## TcHg10CaTe4S8 [P1]
HSE06 hybrid DFT results
theoretical min. direct gap: 0.51 eV

## Rb2GeBr4 [Pnma]
HSE06 hybrid DFT results
theoretical min. direct gap: 4.16 eV
theoretical band-gap energy (incl. SOC): 4.11 eV

## MgWN2 [P63/mmc]
r2SCAN meta-GGA results
theoretical min. direct gap: 1.88 eV

## AlCd2RbTe4 [I-42m]
HSE06 hybrid DFT results
theoretical min. direct gap: 0.74 eV
theoretical band-gap energy (incl. SOC): 0.56 eV

## Mg15OsBr6Cl26 [C2/m]
HSE06 hybrid DFT results
theoretical min. direct gap: 3.76 eV
theoretical band-gap energy (incl. SOC): 3.47 eV

## MgAl2SiN4 [I-42m]
HSE06 hybrid DFT results
theoretical min. direct gap: 4.69 eV

## Bi2Sc3SbO12 [P-1]
HSE06 hybrid DFT results
theoretical min. direct gap: 2.57 eV
theoretical band-gap energy (incl. SOC): 2.59 eV

## HfSn6O8 [R-3]
r2SCAN meta-GGA results
theoretical min. direct gap: 2.29 eV

## orthorhombic antiperovskite Ba3SiO
HSE06 hybrid DFT results
theoretical min. direct gap: 0.60 eV
theoretical band-gap energy (incl. SOC): 0.60 eV
experimental value: band gap 0.62 eV (orthorhombic inverse perovskite, ceramic, 300 K, diffuse reflectance)

## Pr2SeS2 [I-42d]
HSE06 hybrid DFT results
remark: 4f levels left out
theoretical min. direct gap: 2.58 eV
theoretical band-gap energy (incl. SOC): 2.50 eV

## Ga6Mg3As8 [Pmm2]
r2SCAN meta-GGA results
theoretical min. direct gap: 0.27 eV

## epsilon-ZnO2H2
r2SCAN meta-GGA results
theoretical min. direct gap: 3.43 eV